Simulation summary

* ScTiPd6 (space group Fm-3m): r2SCAN modulus of rigidity (G) 83 GPa, modulus of elasticity 215 GPa
* full-Heusler Co2FeGa: r2SCAN atomic volume 11.4 Å³ per atom [measured: volume = 11.80 Å³/atom (diffraction)]
* BaPbLa2Ga2O8(100) slab (space group P21): r2SCAN surface formation energy 0.92 J/m^2
* LiIr2Ga2Sn (space group P63/mmc): r2SCAN E_f -0.43 eV/atom